First-principles data

monoclinic Zr4Ni4GeSi3 [Pm], in the unit cell of Ti4Ni4GeSi3 | WC | mean density of states in a window of roughly ±0.4 eV centred on E_F: 0.422 states/eV per atom
Li3Ti8O16 [P-4m2], -1.5% uniaxial strain along [001] | GGA-PBEsol | mean density of states in a window of roughly ±0.4 eV centred on E_F: 0.286 states/eV per atom | energy difference ΔE with respect to the unstrained lattice: 1.055 meV/atom | σ (uniaxial, tension positive): -1.988 GPa
fct PtFe, (110) plane strained biaxially by -3% | GGA-PBEsol (remark: not the ground state) | mean density of states in a window of roughly ±0.4 eV centred on E_F: 1.074 states/eV per atom | largest local magnetic moment (spin contribution): 2.766 μB | energy difference ΔE with respect to the unstrained lattice: 25.76 meV/atom | ⟨σ_∥⟩ (tension positive): -11.01 GPa [measured: PtFe (P4/mmm): ordered moment 2.8 μB (for Fe, by neutron diffraction, on a bulk sample)]
Nb4AlC3 MAX phase, [1-100]–[11-20] shear strain: +3.6% | rev-vdW-DF2 | mean density of states in a window of roughly ±0.4 eV centred on E_F: 0.292 states/eV per atom
orthorhombic MnCoSi [Pnma], [010]–[100] shear strain: +3% | GGA-PBE | mean density of states in a window of roughly ±0.4 eV centred on E_F: 0.652 states/eV per atom | electron spin polarization in an energy window around E_F: -24.73 % | largest local magnetic moment (spin contribution): 2.927 μB | energy difference ΔE with respect to the unstrained lattice: 3.735 meV/atom | tangential stress: 3.320 GPa [measured: unstrained MnCoSi (TiNiSi type, Pnma): ordered moment 2.6 μB (for Mn)]
tetragonal WTeCrMoSe12 [P4] | GGA-PBEsol | mean density of states in a window of roughly ±0.4 eV centred on E_F: 0.276 states/eV per atom
B2 MnPd [Pm-3m] | GGA-PBE | mean density of states in a window of roughly ±0.4 eV centred on E_F: 0.593 states/eV per atom | largest local magnetic moment (spin contribution): 3.892 μB [measured: MnPd (CuAuI type, P4/mmm): ordered moment 4.4 μB (for Mn, 298 K, neutron diffraction)]
trigonal Cr3CN2 [P-3m1] | PW91 | mean density of states in a window of roughly ±0.4 eV centred on E_F: 0.788 states/eV per atom | electron spin polarization in an energy window around E_F: 48.60 % | largest local magnetic moment (spin contribution): 2.317 μB